trigonal CNNbTi (space group P3m1) | AM05 | mean atomic volume: 10.7 Å³ per atom
cubic K8S3Se (space group Pm-3m) | PET-OMAD-S (machine-learned potential) | GH: 10.05 GPa | Hill Young's modulus EH: 25.65 GPa | frequency of the highest optical mode at Γ in the computed cell: 174.7 cm-1 | formation energy referenced to the Fm-3m phases of K2S and K2Se: 1.928 meV per atom | Hill-averaged Poisson ratio: 0.276 | aggregate compressional wave velocity VP: 4.033 km/s
AlB2-type B2Zr (space group P6/mmm) | CHGNet 0.3.0 (machine-learned potential) | mean atomic volume: 10.3 Å³ per atom [expt.: volume = 10.18 Å³/atom (diffraction)]
cubic perovskite CaCsF3 (space group Pm-3m), at p = 4 GPa | PET-OMat-S (machine-learned potential) | mean atomic volume: 17.9 Å³ per atom
CSnTi2 MAX phase | PBEsol | unit-cell parameter a: 3.140 angstrom | cell length c: 13.63 angstrom | crystallographic density Dx: 6.463 g/cm^3 | avg. NN distance rNN: 2.325 angstrom | minimum first-shell distance around Ti: 2.123 angstrom | maximum first-shell Ti–neighbour separation r_max: 2.123 angstrom [expt.: a = 3.163, c = 13.679 Å (211 MAX phase), density = 6.4 g/cm³ (theoretical density from lattice parameters)]
2H-S2Sn (space group P-3m1), +2% equibiaxial strain in (0001) | PBE+D3(BJ) | calculated minimum direct band gap: 1.179 eV [expt.: unstrained S2Sn (CdI2 type (C6), P-3m1): smallest direct gap = 2.88 eV (direct transition, optical absorption)]
ScAlP2 (space group P3m1) | PET-MAD-S 1.6 (machine-learned potential) | second-order elastic constant C44: 8.78 GPa | Hill-averaged Poisson ratio: 0.390 | aggregate compressional wave velocity VP: 6.318 km/s | polycrystalline transverse sound velocity: 2.679 km/s | Debye temperature (elastic): 315.3 K
rhombohedral CdO3Pb (space group R-3c) | PBEsol | lowest q = 0 optical phonon frequency ν_opt (minus sign if imaginary): -168.8 cm-1
trigonal CdH2O2 (space group P-3m1), -0.8% equibiaxial strain in (0001) | PBE+D3(BJ) | second-order elastic constant C13: 23.80 GPa | second-order elastic constant C33: 56.52 GPa | second-order elastic constant C44: 17.42 GPa | strain energy: 0.621 meV per atom | mean in-plane stress σ∥ (positive = tensile): -1.158 GPa | Hill-averaged Poisson ratio: 0.298
cubic AlB3P4 (space group P-43m) | PBEsol | mean atomic volume: 13.7 Å³ per atom
tetragonal C2NTi2V (space group I4mm) | PET-OMat-S (machine-learned potential) | second-order elastic constant C44: 159.8 GPa | Hill-averaged Poisson ratio: 0.227 | aggregate compressional wave velocity VP: 9.714 km/s | polycrystalline transverse sound velocity: 5.775 km/s | Debye temperature (elastic): 895.1 K
wurtzite AlN (space group P63mc), at 4.5 GPa | GW (G0W0@PBEsol) | calculated minimum direct band gap: 5.982 eV [expt.: AlN (wurtzite, P63mc) at ambient pressure: band gap = 6.2 eV (298 K)]
rhombohedral CNZr3 (space group R3m) | PET-OMat-S (machine-learned potential) (remark: without LO-TO splitting) | highest-frequency Γ mode without LO–TO splitting: 539 cm-1
cubic perovskite CdCsF3 (space group Pm-3m) | r2SCAN | calculated energy band gap: 4.08 eV
cubic HfNiSi (space group F-43m) | r2SCAN | mean atomic volume: 15.9 Å³ per atom
rhombohedral LiO2Rh (space group R-3m), same cell size and shape as LiCoO2 | PBEsol | calculated minimum direct band gap: 1.613 eV
NiAs-type NiS, at p = 5 GPa | LDA | mean atomic volume: 12.2 Å³ per atom [expt.: NiS (P63/mmc) at ambient pressure: volume = 13.60 Å³/atom (diffraction)]
fluorite-type H2Lu (space group Fm-3m) | PBEsol | crystallographic density Dx: 9.643 g/cm^3 | avg. NN distance rNN: 2.147 angstrom | unit-cell parameter a: 4.958 angstrom | mean Lu-site bond distance (CN = 8): 2.147 angstrom [expt.: density = 9.22 g/cm³ (fluorite), a = 5.033 Å (cubic fluorite-type, powder)]
trigonal AuInPdSb (space group P3m1) | PBEsol | directionally averaged resistivity–mean free path product: 13.27 10⁻¹⁶ Ω m² | in-plane ρ0 × λ (⊥ c): 12.24 10⁻¹⁶ Ω m² | (ρλ)_c: 15.95 10⁻¹⁶ Ω m² | Hill-averaged Poisson ratio: 0.374 | aggregate compressional wave velocity VP: 3.719 km/s | polycrystalline transverse sound velocity: 1.668 km/s
AlB2-type B2Hf (space group P6/mmm), +3% shear deformation between [1-100] and [11-20] | PBE+SOC | density of states within about 0.2 eV of the Fermi energy: 0.098 states/eV per atom
cubic RuTaTiW (space group F-43m), same cell size and shape as TaWMoRu | r2SCAN | Debye temperature (elastic): 315.6 K
sphalerite-type CdSe | bond-order (force field) | mean atomic volume: 27.6 Å³ per atom [expt.: CdSe (P63mc): volume = 28.05 Å³/atom (diffraction)]
trigonal Al2InP2Sb (space group P3m1) | LDA | density of states within about 0.2 eV of the Fermi energy: 0.143 states/eV per atom
hexagonal B2Nb | PBEsol (remark: doubtful) | room-temperature resistivity: 8.6 μΩ-cm [expt.: resistivity = 32 μΩ cm (300 K)]